DFT-PBEsol predicts that AlB$_3$As$_4$ in P$\bar{4}$3m, cubic has a calculated lowest direct bandgap of 0.777 eV.
DFT-PBEsol gives Pd4Co2Si3 in Amm2 a mean atomic volume of 12.8 A^3/atom.
DFT-PBEsol gives KNaVF$_6$ in F$\bar{4}$3m, cubic ((001) in-plane biaxial strain of +2%, no out-of-plane cell relaxation) an average nearest-neighbor distance ⟨d$_{NN}$⟩ of 2.023 angstrom, a shortest bond length from Na to its first coordination sphere of 2.259 angstrom and a distance from sodium to the furthest atom in its first coordination sphere of 2.334 angstrom.
SevenNet-0 (machine-learned potential) predicts that Al$_2$AsSb in R3m, rhombohedral has an E$_{form}$ of -0.32 eV atom⁻¹.
MACE-MPA-0 (machine-learned potential) gives Hf2Nb3C5 in R-3m a Voigt–Reuss–Hill shear modulus of 186.9 GPa, an isotropic Young's modulus in the Voigt–Reuss–Hill (VRH) scheme of 466.3 GPa, an elastic constant C$_{11}$ of 537.6 GPa, an elastic constant C$_{12}$ of 169.4 GPa, an elastic constant C$_{13}$ of 200.7 GPa and an elastic constant C$_{33}$ of 555.0 GPa.
rigid-ion Morse (force field) gives SrCaTiSnO$_6$ in Pmmm, orthorhombic (at 2.5 GPa) a mean atomic volume of 12.3 A^3/atom.
PET-MAD-S 1.6 (machine-learned potential) predicts that a sheet of FeTaSe4 (+1.2% uniaxial strain along a shortest lattice vector) has a lowest Γ-point phonon frequency excluding acoustic modes (imaginary reported as negative) of 64.82 cm⁻¹.
HSE06@PBE gives Sn$_2$ZnO$_3$ in C2/m, monoclinic a calculated lowest direct bandgap of 2.407 eV.
DFT-PBE predicts that AlCo6InN2 in P4/mmm (on the lattice of ScCo6InN2) has a magnetization M of 0.51 μB/atom.
DFT-r2SCAN predicts that Hg in P6/mmm, hexagonal (+1.6% axial strain in the [0001] direction) (remark: doubtful) has a density of states within about 0.2 eV of the Fermi energy of 0.155 states/eV per atom.
WC predicts that ZrTi$_2$N$_3$ in Immm, orthorhombic (biaxial ε$_∥$ = -3%, (001) plane) has a density of states within about 0.2 eV of the Fermi energy of 0.405 states/eV per atom.
rev-vdW-DF2 predicts that TiNbSe$_4$ in Cmmm, orthorhombic has a D(E$_F$) of 0.520 states/eV per atom.
DFT-PBE predicts that W3Mo5N8 in P3m1 (+2% biaxial strain in the (0001) plane) has a (0001) out-of-plane strain of -1.225 %.
DFT-PBE predicts that ScGa$_2$AlO$_6$ in R3, rhombohedral has a mean atomic volume of 10.2 A^3/atom.
DFT-PBEsol predicts that In$_2$Ga$_3$AlAs$_6$ in P3m1, trigonal ((0001) in-plane biaxial strain of +1%, no out-of-plane cell relaxation) has an energy relative to the unstrained structure of 2.142 meV/atom and a ⟨σ$_∥$⟩ (tension positive) of 1.465 GPa.
DFT-PBEsol predicts that Mn$_2$PCl in Cm, monoclinic (biaxial ε$_∥$ = +1.2%, (001) plane) has a distance from phosphorus to the furthest atom in its first coordination sphere of 2.313 angstrom and a (001) out-of-plane strain of -0.150 %.
DFT-PBE gives Ag$_2$KVF$_6$ in Fm$\bar{3}$m, cubic a calculated electronic band gap of 0.00 eV.
DFT-HSE06 gives HfNbTi$_2$O$_8$ in Cmm2, orthorhombic a maximum atom-resolved spin moment of 0.552 Bohr magnetons.
PET-OMat-S (machine-learned potential) gives SiGe in Pmma, orthorhombic (remark: without LO-TO splitting) a maximum zone-center phonon frequency (no LO-TO splitting) of 469 cm⁻¹. In the lab, Si0.5Ge0.5 (diamond-type random alloy, Fd-3m) shows a highest zone-centre phonon of 490 cm⁻¹ (film, 300 K, Raman scattering).
PET-MAD-S 1.6+D3(BJ) (machine-learned potential) gives Zr$_4$CAs$_4$ in I4/mmm, tetragonal (at 1 GPa) a mean atomic volume of 25.6 A^3/atom.
DFT-PBEsol predicts that In$_2$AlSb$_2$As in P3m1, trigonal (biaxial ε$_∥$ = +2.4%, (0001) plane) has an energy relative to the unstrained structure of 10.18 meV/atom and a ⟨σ$_∥$⟩ (tension positive) of 2.341 GPa.
DFT-PBE gives Zn$_3$Bi in I4/mmm, tetragonal a density of states within about 0.2 eV of the Fermi energy of 0.318 states/eV per atom and a ⟨v$_F$⟩ of 12.49 10⁵ m/s.
DFT-r2SCAN predicts that YSc$_2$N$_3$ in Cmcm, orthorhombic has a m$_e$* of 0.40 m_0.
DFT-PBE gives wurtzite ZnTe ((0001) in-plane biaxial strain of +2.4%, no out-of-plane cell relaxation) an energy relative to the unstrained structure of 10.10 meV/atom and a ⟨σ$_∥$⟩ (tension positive) of 2.259 GPa.